First-principles data

Q: What does r²SCAN and HSE06 give for LaYbO3 perovskite?
A: The static dielectric constant is 29.7.
In the lab, it shows a static permittivity of 26 (polycrystal, 97% dense, 295 K, microwave).

Task: estimate the r2SCAN result for Zr5AgSn3 in P63/mcm (remark: without LO-TO splitting).
Answer: highest zone-center phonon frequency 237 cm⁻¹

Task: estimate the r2SCAN result for Rh6Sn5B2 in P-62m.
Answer: resistivity rise at 300 K 0.37 % per K, resistivity at 77 K 3.1 μΩ cm, resistivity of 8nm wire along best of three axes at 300 K 44 μΩ cm, current weighted mean free path at 300 K 13 nm, Drude lifetime at 300 K 21 fs and electronic thermal conductivity by Wiedemann Franz at 300 K 37 W/(m K)

Task: estimate the r²SCAN+rVV10 result for Cu2HgSnTe2S2 in C2.
Answer: nearest neighbours (Cu–S) 2.27 Å, nearest neighbours (Sn–S) 2.48 Å, nearest neighbours (Cu–Te) 2.60 Å and nearest neighbours (Hg–S) 2.61 Å